Calculated properties

LDA gives NaInRuH6 (space group P312) (remark: without LO-TO splitting) a highest-frequency Γ mode without LO–TO splitting of 2006 cm^-1.

PBEsol predicts that orthorhombic tridymite (SiO2) (space group C2221) (+2% biaxial strain in the (100) plane) (remark: without LO-TO splitting) has a highest-frequency Γ mode without LO–TO splitting of 1219 cm^-1. In the lab, unstrained SiO2 (rutile (stishovite), P42/mnm) shows a highest zone-centre phonon of 967 cm⁻¹ (Raman scattering).

r²SCAN+D3(BJ)-ATM predicts that ordered In0.5Ga0.5As0.5P0.5 (space group P-4m2) (+1.5% strain along [001], no Poisson relaxation) has an E_strain of 1.858 meV atom⁻¹ and a uniaxial stress (+ tensile, − compressive) of 1.647 GPa.

PBEsol gives CaZnSi (space group Cmcm) a mean atomic volume of 20.4 Å³/atom.

r²SCAN+SOC gives Ag5Al (space group P4/mmm) (P = 3 GPa) a mean atomic volume of 16.5 Å³/atom.

PBEsol predicts that ordered Mg0.2Zn0.4Hg0.4Te (space group Imm2) has a transverse acoustic velocity v_T in polycrystalline form of 1.607 km/s and a Θ_D (elastic) of 169.9 K.

PET-OMAD-S (machine-learned potential) predicts that Cu2HgSnSeSTe2 (space group P1) has an E_f of -0.19 eV atom⁻¹.

r²SCAN predicts that Nb2GaB (space group Cm) has a length of lattice vector a of 5.519 Å, a length of lattice vector b of 3.186 Å, a c-axis length of 7.132 Å, a density of 7.301 g/cm^3, a mean distance to the closest neighbouring atom of 2.384 Å and a Nb–neighbour distance averaged over the 3 closest atoms of 2.234 Å.

r²SCAN gives AlB2-type vanadium diboride (space group P6/mmm) (ε_[0001] = +1.5%, uniaxial) an average DOS within approximately ±0.2 eV of the Fermi level of 0.398 states/eV per atom, a ⟨v_F⟩ of 4.963 10⁵ m/s, an E_strain of 2.485 meV atom⁻¹ and a uniaxial stress (+ tensile, − compressive) of 6.947 GPa.

PBEsol gives Ba2CN2BrCl (space group Cm) an effective mass of electrons of 0.45 m_e.

DD-RSH-CAM predicts that BaCaAg2Te2F2 (space group P4mm) (at 1 GPa) has a computed minimum direct band gap of 2.730 eV.

LDA predicts that ordered PbS0.5Te0.5 (space group R-3m) (P = 2 GPa) has a mean atomic volume of 27.7 Å³/atom.

r²SCAN predicts that Re7Os (space group P-6m2) has an E_f of -0.03 eV atom⁻¹.

HSE06+D3(BJ) predicts that Zr3Sn2S5Se5 (space group P3m1) has a computed E_gap of 0.75 eV.

HSE06 predicts that CaMg3Si2 (space group Pn-3m) has an E_f of -0.19 eV atom⁻¹.

DD-r²SCANH gives ordered Cs0.5Rb0.5Cl (space group P4/mmm) a computed minimum direct band gap of 8.358 eV.